First-principles data

When KBiSCl2 in P21/m is calculated with DFT-HSE06, the computed direct gap Eg^dir is 2.46 eV.
We ran HSEsol on CsScCl3 in P63/mmc and found that its computed direct gap Eg^dir is 1.57 eV, its mass density is 3.34 g/cc and its E_compound − E_competing phases is -3 meV atom⁻¹.
We ran DFT-HSE06 on trigonal Tm2O2Se in No. 164 (remark: 4f levels left out) and found that its computed direct gap Eg^dir is 3.18 eV.
When tetragonal potassium cadmium palladium fluoride (K2CdPdF6) in No. 123 is calculated with DFT-r2SCAN, the computed direct gap Eg^dir is 2.15 eV.
When monoclinic rubidium iron sulfide (RbFeS2) in No. 15 is calculated with DFT-r2SCAN, the computed direct gap Eg^dir is 1.51 eV.
We ran DFT-HSE06 on Tl2HgHfTe4 in I-42m and found that its computed direct gap Eg^dir is 1.69 eV.
When Cs2RbAsF6 in Fm-3m is calculated with DFT-HSE06, the computed direct gap Eg^dir is 5.83 eV, the mass density is 4.17 g/cc and the E_compound − E_competing phases is 58 meV atom⁻¹.
We ran DFT-HSE06 on metavariscite (AlPO4·2H2O) and found that its computed direct gap Eg^dir is 7.64 eV.
We ran r²SCAN+rVV10 on ilmenite NiTiO3 and found that its computed direct gap Eg^dir is 2.41 eV.
When tetragonal cesium platinum chloride (Cs2PtCl4) in No. 123 is calculated with DFT-HSE06, the computed direct gap Eg^dir is 3.61 eV.
When kesterite Cu2ZnGeS4 is calculated with DFT-HSE06, the computed direct gap Eg^dir is 2.00 eV and the mass density is 4.32 g/cc. In experiments on Cu2ZnGeS4 (I-4), the band gap is 2.07 eV (300 K, optical transmission). In experiments on Cu2ZnGeS4 (tetragonal), the density is 4.3561 g/cm³ (from lattice parameters, X-ray).
We ran DFT-HSE06 on orthorhombic rubidium cadmium oxide (Rb2CdO2) in No. 60 and found that its computed direct gap Eg^dir is 2.69 eV and its mass density is 4.90 g/cc.
When triclinic CdAsO2Cl in No. 1 is calculated with HSE06+D3, the computed direct gap Eg^dir is 4.68 eV, the mass density is 4.79 g/cc and the E_compound − E_competing phases is 7 meV atom⁻¹.
We ran DFT-HSE06 on orthorhombic GeSi2O6 in No. 43 and found that its computed direct gap Eg^dir is 6.94 eV.
We ran r²SCAN+U+rVV10 on orthorhombic potassium manganese titanium chloride (K2MnTiCl6) in No. 26 and found that its computed direct gap Eg^dir is 2.21 eV.
We ran r²SCANh on trigonal Y2NH3 in No. 164 and found that its computed direct gap Eg^dir is 2.14 eV, its mass density is 5.19 g/cc and its E_compound − E_competing phases is 11 meV atom⁻¹.
We ran DFT-HSE06 on Bi3O3(OH)S in C2/m and found that its computed direct gap Eg^dir is 2.30 eV.
We ran DFT-r2SCAN on tetragonal ThFeAsN in No. 129 and found that its computed direct gap Eg^dir is 0.52 eV.
We ran r²SCAN+rVV10 on monoclinic potassium strontium yttrium selenide (K2SrY2Se5) in No. 10 and found that its computed direct gap Eg^dir is 2.01 eV.
When rhombohedral barium strontium tungsten oxide (Ba2SrWO6) in No. 146 is calculated with DFT-HSE06, the computed direct gap Eg^dir is 4.81 eV.
When KMgBi in P4/nmm is calculated with DFT-HSE06, the computed direct gap Eg^dir is 1.05 eV. When it is measured, the band gap is 0.02 eV (single crystal, 5.2 K, scanning tunnelling spectroscopy).
When tetragonal silver tantalum fluoride (AgTaF6) in No. 132 is calculated with DFT-HSE06, the computed direct gap Eg^dir is 5.56 eV.
We ran DFT-HSE06 on Li2CdHfS4 in Pmn21 and found that its computed direct gap Eg^dir is 3.95 eV.
We ran PBE0 on CaThF6 in P-6m2 and found that its computed direct gap Eg^dir is 8.64 eV, its mass density is 6.14 g/cc and its E_compound − E_competing phases is 111 meV atom⁻¹.